DFT results

[WC] NbTa in No. 129 (remark: doubtful: it includes the strain energy of another functional's geometry): heat of formation = -0.01 eV/atom
[AM05] molybdenum (Mo) in No. 229, at p = 10 GPa: density of states within about 0.2 eV of the Fermi energy = 0.606 states/eV per atom, mean Fermi speed = 8.276 10⁵ m/s, direction-averaged Drude plasma frequency = 9.227 eV, orientationally averaged ρλ figure of merit = 5.570 10⁻¹⁶ Ω m² [expt.: Mo (Im-3m): product of resistivity and mean free path 7.7 10⁻¹⁶ Ω m² (film, 295 K, by Fuchs' model, Fuchs-Sondheimer fit of resistivity against thickness); Mo (Im-3m) at ambient pressure: plasma energy 7.2 eV (295 K, Drude fit)]
[PET-MAD-S 1.6 (machine-learned potential)] zincblende zinc monosulfide in No. 216: mean κ_lat (T = 300 K) = 46.06 W/m·K, directionally averaged lattice thermal conductivity at 300 K without isotope scattering = 53.53 W/m·K [expt.: thermal conductivity 0.27 W/(cm K) (cubic, 300 K)]
[PBEsol] yttrium vanadate (YVO4) in No. 141: c33 = 317.3 GPa, c44 = 45.84 GPa, ν (Hill average) = 0.337, longitudinal wave velocity of the polycrystalline aggregate = 6.921 km s⁻¹, vt (polycrystal) = 3.434 km s⁻¹, Debye temperature from elastic constants = 486.1 K [expt.: C33 313.7 GPa (zircon, 300 K, ultrasonic), C44 48.3 GPa; YVO4 (I41/amd): Poisson's ratio 0.33 (single crystal, Nd-doped)]
[HSEsol] tetragonal BaCu2S2, +2% (001) biaxial strain: theoretical direct gap Eg,dir = 1.055 eV [expt.: unstrained BaCu2S2 (α, Pnma): band gap 2.3 eV]
[PBEsol] HfRh3 in Pm-3m, -2.4% biaxial strain in the (001) plane: density of states within about 0.2 eV of the Fermi energy = 0.862 states/eV per atom, mean Fermi speed = 4.437 10⁵ m/s, direction-averaged Drude plasma frequency = 6.183 eV, in-plane Drude plasma frequency = 6.312 eV, ωp ∥ c = 5.917 eV, orientationally averaged ρλ figure of merit = 7.003 10⁻¹⁶ Ω m²
[PBEsol] ZrTa3C4 in Pmmm: volume = 11.3 Å^3/atom
[r2SCAN] AuSnY in No. 186 (remark: doubtful): ρab (phonon-limited, 300 K) = 38.12 μΩ·cm, phonon-limited resistivity along the c axis at 300 K = 122.2 μΩ·cm, electron-phonon coupling strength λ = 0.100, electronic mean free path ℓ at 300 K = 42.06 nm